DFT results

Ag2CdGeTe4 in I-4, (101) surface by r2SCAN+rVV10 => surface energy 0.38 J/m²
ordered W0.25Mo0.75S2 in Pmmn, #59 by HSE06+D3 => calculated least direct gap 1.55 eV, density 6.04 g/cm³, energy above competing phases 0 meV/atom
KBa3Hf2Nb2O12 in R-3m by r2SCAN+rVV10 => plasma frequency along b 2.13 eV, plasma frequency along c 0.16 eV, highest plasma frequency of any direction 2.13 eV
Cs2SnO3 in Cmce, temperature: 300 by Boltzmann equation in PET-MAD, on a structure that the potential relaxed and DFT didn't => mean lattice thermal conductivity at 300 K by the Boltzmann equation in a learned potential 0.73 W/(m K), lattice thermal conductivity in its best direction at 300 K by the Boltzmann equation in a learned potential 1.04 W/(m K), lattice thermal conductivity in its worst direction at 300 K by the Boltzmann equation in a learned potential 0.51 W/(m K), ratio of the best direction's lattice thermal conductivity to the worst's at 300 K by the Boltzmann equation in a learned potential 2.03, mean lattice thermal conductivity with one isotope of each element at 300 K by the Boltzmann equation in a learned potential 0.73 W/(m K), mean width of the phonons, as a share of their frequency, at 300 K by the Boltzmann equation in a learned potential 6.92 %
VO in P63/mmc by r2SCAN+U => bulk modulus 183 GPa
O4 Sn1 Ti1 in Pc, #7, (010) surface plane by r²SCAN => surface energy 1.34 J/m²
Bi1 Fe2 Gd1 O6 in Pmc21, #26 by HSE06, on the structure from r2SCAN, of the electrons alone, at long wavelengths => birefringence in HSE06 0.046, refractive index in HSE06 2.434
BeAl2O4 in R-3 by r²SCAN => bulk modulus 173 GPa [lab value: BeAl2O4 (Pnma): bulk modulus 242 GPa (high-pressure X-ray diffraction)]
Al2 As4 Si1 Zn1 in I-42m, #121, temperature: 300 by r²SCAN => lattice thermal conductivity in its best direction at 300 K by the Boltzmann equation in r2SCAN 30.59 W/(m K), mean lattice thermal conductivity with one isotope of each element at 300 K by the Boltzmann equation in r2SCAN 31.62 W/(m K), share of the heat-carrying phonons' scattering that is by four-phonon collisions at 300 K by the Boltzmann equation in r2SCAN 10.0 %, free path beyond which half of the heat is carried at 300 K by the Boltzmann equation in r2SCAN 363.6 nm, lattice thermal conductivity along a at 300 K by the Boltzmann equation in r2SCAN 30.40 W/(m K), lattice thermal conductivity along b at 300 K by the Boltzmann equation in r2SCAN 30.40 W/(m K)
rock-salt LuTe in Fm-3m by PBEsol => bulk modulus 74 GPa
As2 S3 in P21/c, #14 by HSE06+D3 => formation energy -0.15 eV per atom [lab value: formation enthalpy -85.8 kJ/mol, or -0.178 eV/atom (α, orpiment, 298.15 K)]
B2 Ca1 O4 in Pbcn, #60 by HSE06 => calculated least direct gap 7.31 eV
Mn2 N3 O1 Ta1 Zn1 in Cm, #8, temperature: 300 by Boltzmann equation in the hybrid HSE06 (remark: without scattering by spins) => mean lattice thermal conductivity in HSE06 at 300 K 12.4 W/(m K), lattice thermal conductivity in its worst direction at 300 K by the Boltzmann equation in HSE06 10.15 W/(m K), ratio of the best direction's lattice thermal conductivity to the worst's at 300 K by the Boltzmann equation in HSE06 1.51
Ti3Ge in Cmcm by r²SCAN => formation energy -0.46 eV per atom
Cr3 Fe3 N16 W8 in P-3m1, #164 by r²SCAN => formation energy -0.54 eV per atom
C1 N2 Ti4 in Cmmm, #65 by anisotropic Eliashberg theory in r2SCAN => superconducting temperature by anisotropic Eliashberg theory in r2SCAN 0.0 K
Ir2Pt6BeSi3 in R3m, (11-20) surface by r²SCAN => surface energy 2.05 J/m²
Cu2 Na1 O4 Y1 in I4/mmm, #139 by r2SCAN+U => density 5.65 g/cm³, energy above competing phases 81 meV/atom
Al1 Mo1 O4 in C2/m, #12 by an independent-particle absorption spectrum (r2SCAN, shifted to G0W0's gap) => calculated height of the onset of absorption above the band gap 0.18 eV, birefringence at 589 nm 0.569, refractive index at 589 nm 2.57
Ni3 O16 Zn10 in C2/m, #12, temperature: 300 by r2SCAN+U => share of the heat-carrying phonons' scattering that is by four-phonon collisions at 300 K by the Boltzmann equation in r2SCAN+U 18.1 %, free path beyond which half of the heat is carried at 300 K by the Boltzmann equation in r2SCAN+U 26.1 nm
As2 Pd1 Se5 Tl2 in C2/c, #15 by r2SCAN+rVV10 => density 6.36 g/cm³, energy above competing phases 69 meV/atom, cohesive energy 3.13 eV/atom
CoZnIn2 in P42/mnm, (111) surface, no spin by r²SCAN => work function 4.14 eV
Al1 Cu3 S4 in I-42m, #121, (110) surface plane by r²SCAN => surface energy 0.60 J/m²
YTa2NbO6 in Cmcm by G₀W₀@r2SCAN => calculated band gap by G0W0 2.21 eV